DFT results

Calculations on copper vanadium oxide (CuV2O6) in Amm2 with DFT-HSE06 yield a theoretical VBM–CBM gap of 3.45 eV.
With evGW0@PBEsol, we obtain for orthorhombic antiperovskite Ba3GeO a theoretical VBM–CBM gap of 0.43 eV. Experiment gives it a band gap of 0.58 eV (orthorhombic inverse perovskite, ceramic, 300 K, diffuse reflectance).
Calculations on CaLaAuSSe2 in Cmcm (at 2 GPa) with DFT-HSE06 yield a theoretical VBM–CBM gap of 1.95 eV.
Calculations on HfPd9Sn2 intermetallic in P4/mmm with DFT-HSE06 yield a theoretical VBM–CBM gap of 0.00 eV.
Calculations on zinc germanide (Zn2Ge) in Fm-3m with DFT-PBEsol yield a theoretical VBM–CBM gap of 0.00 eV.
With DFT-r2SCAN, we obtain for Zr2Nb2B3 in C2/m (on the lattice of Zr2Nb2C3) a theoretical VBM–CBM gap of 0.00 eV.
With mTASK, we obtain for ReTa3S6Se2 in Imm2 (+3% biaxial strain in the (010) plane) a theoretical VBM–CBM gap of 0.00 eV.
With DFT-HSE06, we obtain for B2 CaTe a theoretical VBM–CBM gap of 0.41 eV. In experiments on CaTe (Fm-3m), the optical gap is 4.1 eV.
Calculations on CaSeO3 in P21/c (+0.75% biaxial strain in the (010) plane) with DFT-r2SCAN yield a theoretical VBM–CBM gap of 4.75 eV.
With DFT-HSE06, we obtain for AlNaAsH in P63mc a theoretical VBM–CBM gap of 2.79 eV.
With DFT-HSE06, we obtain for copper chromium telluride (CuCrTe2) in R-3m (at 6 GPa) (remark: doubtful: it relaxed to a cell whose proportions differ from the given one's by over 8%) a theoretical VBM–CBM gap of 0.00 eV.
With PBE0, we obtain for AlAgGeS4 in P1 a theoretical VBM–CBM gap of 1.92 eV.
With r2SCANh, we obtain for SnLi4SiS6 in P1 a theoretical VBM–CBM gap of 3.60 eV.
With DFT (LDA), we obtain for orthorhombic MoSrO3 (+1.5% uniaxial strain along [001]) a theoretical VBM–CBM gap of 0.00 eV.
Calculations on AgNCO in Pm (Pm order with 0% unlike pairs) with TASK yield a theoretical VBM–CBM gap of 0.67 eV.
With DFT-HSE06, we obtain for yttrium niobium selenide (YNbSe4) in I41/a (at 2 GPa) a theoretical VBM–CBM gap of 1.10 eV.
Calculations on Pd2Se3 in R-3m with PBEsol+DMFT yield a theoretical VBM–CBM gap of 0.00 eV.
Calculations on tantalum silver aluminum germanide (TaAg2Al2Ge) in I4/mmm with HISS+SOC yield a theoretical VBM–CBM gap of 0.00 eV.
Calculations on PdPt3Se8 in R-3 (+2.4% biaxial strain in the (0001) plane) with v2-sregTM yield a theoretical VBM–CBM gap of 0.00 eV.
Calculations on La2NBi in P4/nmm with DFT-r2SCAN yield a theoretical VBM–CBM gap of 0.00 eV.
Calculations on C4H16B5NO11 in P1 (+0.75% biaxial strain in the (001) plane) with optB86b-vdW yield a theoretical VBM–CBM gap of 5.39 eV.
Calculations on C7H7FO4 in P-1 with DFT (LDA) yield a theoretical VBM–CBM gap of 2.58 eV.
With DFT-HSE06, we obtain for ZnRbSeH in R-3m a theoretical VBM–CBM gap of 2.93 eV.
With DFT-r2SCAN, we obtain for silver iron tin selenide (AgFeSnSe4) in Imma (+2% biaxial strain in the (001) plane, other dimensions held) a theoretical VBM–CBM gap of 0.00 eV.